Calculations on the rubidium cerium manganese sulfide RbCeMnS<sub>3</sub> [Cmcm, no. 63] with r²SCAN+rVV10 yield an E above hull of 31 meV per atom, a cohesive energy per atom of 4.75 eV atom⁻¹ and a crystal density of 3.78 g/cm³.

Calculations on the barium strontium uranium oxide BaSr<sub>4</sub>U<sub>3</sub>O<sub>14</sub> [Cmce, no. 64] with r2SCAN yield an elastic constant C<sub>44</sub> of 60.9 GPa, an elastic constant C<sub>55</sub> of 49.8 GPa and an elastic constant C<sub>66</sub> of 54.1 GPa.

With r2SCAN, we obtain for intermetallic V<sub>2</sub>Pd<sub>8</sub>Ga [C2/m, no. 12] a vanadium electric field gradient (V<sub>zz</sub>) of 1.89 ×10²¹ V/m², a η<sub>Q</sub>(V) of 0.65, a size of the V NMR quadrupolar coupling C<sub>Q</sub> of 2.37 MHz, a highest NQR transition frequency for V of 0.485 MHz, a gallium electric field gradient (V<sub>zz</sub>) of -3.50 ×10²¹ V/m² and a η<sub>Q</sub>(Ga) of 0.53.

Calculations on V4ZnC2As [P-6m2] with r2SCAN yield a calculated energy band gap of 0.00 eV.

Calculations on the strontium zinc silicide SrZnSi [P6<sub>3</sub>/mmc, no. 194] with r2SCAN yield a mean imaginary part of the interband dielectric function from 800 to 2500 nm of 7.8.

Calculations on Ag2PbThBr8 [P-1] with r²SCAN+rVV10 yield an occupation n_4d per Ag atom of 9.9, an Ag 4d-band center vs. VBM (occupied states) of -2.27 eV, an occupation n_6s per Pb atom of 2.0, a Pb 6s-band center vs. VBM (occupied states) of -7.02 eV, an occupation n_6p per Pb atom of 1.3 and an occupation n_6d per Th atom of 2.1.

Calculations on C<sub>6</sub>H<sub>12</sub>N<sub>2</sub>O<sub>6</sub>P<sub>2</sub>Zn<sub>2</sub> [P2<sub>1</sub>/c, no. 14] with r²SCAN+rVV10 yield a valence-band separation E<sub>v1</sub> − E<sub>v2</sub> of 0.00 eV.

Calculations on the zinc manganese telluride Zn<sub>3</sub>MnTe<sub>4</sub> [P-43m, no. 215] with r²SCAN+rVV10 yield an E above hull of 18 meV per atom, a cohesive energy per atom of 2.84 eV atom⁻¹, a crystal density of 5.47 g/cm³ and a formation energy E<sub>f</sub> calculated with spin–orbit coupling (SOC) of -0.515 eV atom⁻¹.

Calculations on LaAg2GaSn [P4/nmm] with r2SCAN yield a shortest Ag–Ga distance of 2.60 Å, a shortest Ag–Sn distance of 2.66 Å and a shortest La–Sn distance of 3.47 Å.

With r2SCAN, we obtain for the lanthanum bismuth oxide LaBiO<sub>4</sub> [P2<sub>1</sub>/c, no. 14] a mean Bader atomic volume of lanthanum of 18.4 Å³, a mean Bader atomic volume of bismuth of 13.0 Å³ and a mean Bader atomic volume of oxygen of 14.5 Å³.

Calculations on intermetallic Nb<sub>2</sub>V<sub>3</sub>Cr [R-3m, no. 166] with r2SCAN yield an ω<sub>p</sub> of 3.02 eV, a Fermi velocity v<sub>F</sub> (rms) of 2.84 ×10⁵ m/s, a ρ·λ of 18.9 ×10⁻¹⁶ Ω m², a minimum unscreened plasma frequency of 2.79 eV, a largest principal value of ω<sub>p</sub> of 3.44 eV and a ρ × λ (best axis) of 14.9 ×10⁻¹⁶ Ω m².

With r2SCAN, we obtain for Na5Li3Cl8 [R-3m] an effective mass of electrons of 0.44 m₀.

Calculations on the rubidium thallium tungsten sulfide RbTlWS<sub>4</sub> [P2<sub>1</sub>/m, no. 11] with HSE06 yield a calculated energy band gap of 2.80 eV.

Calculations on Zr2MoB6 [P6/mmm] with r2SCAN yield a zirconium electric field gradient (V<sub>zz</sub>) of 3.86 ×10²¹ V/m², a η<sub>Q</sub>(Zr) of 0.00, a size of the Zr NMR quadrupolar coupling C<sub>Q</sub> of 16.4 MHz, a highest NQR transition frequency for Zr of 4.92 MHz, a molybdenum electric field gradient (V<sub>zz</sub>) of 2.05 ×10²¹ V/m² and a η<sub>Q</sub>(Mo) of 0.00.

With r2SCAN, we obtain for intermetallic SrY<sub>5</sub> [Amm2, no. 38] an atomic volume of 36.0 Å3/atom.

Calculations on Ca2Ni3IrSn4 [P-4m2] with r2SCAN yield a total magnetic moment per atom of 0.00 μB per atom.

Calculations on PuCs<sub>2</sub>O<sub>2</sub>Br<sub>4</sub> [P2<sub>1</sub>/c, no. 14] with r²SCAN+rVV10 shifted to the HSE06 gap yield a refractive index n (λ → ∞) of 1.85, an electronic contribution to the dielectric constant of 3.42, a real part of the complex refractive index at 589 nm of 2.01, a long-wavelength birefringence of 0.052, a Δn(589 nm) of 0.167 and a photon energy hν at the 1 per micron onset of direct absorption of 2.22 eV.

Calculations on the calcium bismuth vanadium oxide CaBiVO<sub>5</sub> [Pbca, no. 61] with r2SCAN yield a size of the Bi NMR quadrupolar coupling C<sub>Q</sub> of 674 MHz, a highest NQR transition frequency for Bi of 111 MHz, a vanadium electric field gradient (V<sub>zz</sub>) of -2.48 ×10²¹ V/m², a η<sub>Q</sub>(V) of 0.95, a size of the V NMR quadrupolar coupling C<sub>Q</sub> of 3.11 MHz and a highest NQR transition frequency for V of 0.602 MHz.

Calculations on the sodium silver gadolinium bromide Na<sub>2</sub>AgGdBr<sub>6</sub> [C2, no. 5] with r²SCAN+rVV10 yield a silver electric field gradient (V<sub>zz</sub>) of 2.42 ×10²¹ V/m², a η<sub>Q</sub>(Ag) of 0.26, a gadolinium electric field gradient (V<sub>zz</sub>) of -0.72 ×10²¹ V/m², a η<sub>Q</sub>(Gd) of 0.34, a size of the Gd NMR quadrupolar coupling C<sub>Q</sub> of 22.1 MHz and a highest NQR transition frequency for Gd of 11.3 MHz.

Calculations on the barium yttrium copper sulfide BaYCuS<sub>3</sub> [P2<sub>1</sub>/m, no. 11] with r2SCAN yield an effective mass of electrons of 0.57 m₀.

Calculations on Ca8IrAu2 [Cm] with r2SCAN yield a Ca 3d PDOS at E<sub>F</sub> (states/eV/Ca atom) of 0.38, an Ir 5d PDOS at E<sub>F</sub> (states/eV/Ir atom) of 0.14 and an Au 5d PDOS at E<sub>F</sub> (states/eV/Au atom) of 0.032.

Calculations on the thallium cerium sulfide Tl<sub>2</sub>CeS<sub>3</sub> [C2/m, no. 12] with r²SCAN+rVV10 yield an E above hull of 25 meV per atom, a cohesive energy per atom of 4.30 eV atom⁻¹, a crystal density of 6.50 g/cm³ and a formation energy E<sub>f</sub> calculated with spin–orbit coupling (SOC) of -1.206 eV atom⁻¹.

Calculations on intermetallic Sr<sub>2</sub>Mg<sub>4</sub>Au<sub>3</sub>In [P-4m2, no. 115] with r2SCAN yield a width of the hyperbolic region of 0.00 eV and a mean imaginary part of the interband dielectric function from 800 to 2500 nm of 36.

With r2SCAN, we obtain for Ca2Ir2Si2B [C2/m] an occupation n_5d per Ir atom of 8.1, a normalized first moment of the occupied Ir 5d projected density of states about E<sub>F</sub> of -3.90 eV, an occupation n_3p per Si atom of 3.1, a normalized first moment of the occupied Si 3p projected density of states about E<sub>F</sub> of -3.71 eV, an occupation n_2p per B atom of 2.6 and a normalized first moment of the occupied B 2p projected density of states about E<sub>F</sub> of -3.74 eV.

With r²SCAN+rVV10 shifted to the HSE06 gap, we obtain for Cs<sub>3</sub>Ge<sub>2</sub>Cl<sub>9</sub> [P3m1, no. 156] a refractive index n (λ → ∞) of 1.90, an electronic contribution to the dielectric constant of 3.60, a real part of the complex refractive index at 589 nm of 2.09, a long-wavelength birefringence of 0.008, a Δn(589 nm) of 0.044 and a photon energy hν at the 1 per micron onset of direct absorption of 2.50 eV.

Calculations on the zirconium vanadium arsenide Zr<sub>6</sub>VAs<sub>2</sub> [P-62m, no. 189] with r2SCAN yield a ρλ along the worst axis of 30.9 ×10⁻¹⁶ Ω m².

With r2SCAN, we obtain for YSiBO<sub>5</sub> [P3<sub>1</sub>21, no. 152] an occupation n_2p per O atom of 5.0 and an O 2p-band center vs. VBM (occupied states) of -3.48 eV.

With r2SCAN, we obtain for intermetallic WRh<sub>3</sub> [P6<sub>3</sub>/mmc, no. 194] a D(E<sub>F</sub>) with spin-orbit interaction of 0.77 per eV per atom and an E<sub>coh</sub> with spin-orbit coupling of 6.11 eV atom⁻¹.

Calculations on Hf2W3Si4 [P21/c] with r2SCAN yield an absorption cross section per particle volume (C<sub>abs</sub>/V) for a small sphere immersed in water, 400 to 700 nm of 15 μm²/μm³ and an absorption cross section per particle volume (C<sub>abs</sub>/V) for a small sphere immersed in water, 700 to 1350 nm of 4.9 μm²/μm³.

Calculations on the rubidium germanide RbGe [I4<sub>1</sub>/acd, no. 142] with r2SCAN yield an atomic volume of 34.8 Å3/atom. When RbGe (P-43n) is measured, the volume is 35.92 Å³/atom (296 K, diffraction).

With r2SCAN, we obtain for intermetallic Au<sub>14</sub>InSn [P4/mmm, no. 123] an ε<sub>1</sub> at 633 nm of -12 and an imaginary permittivity ε″ at 633 nm of 8.5.

Calculations on Pt3Ge [C2/m] with r2SCAN yield an ε<sub>1</sub> at 633 nm of 6.5 and an imaginary permittivity ε″ at 633 nm of 32.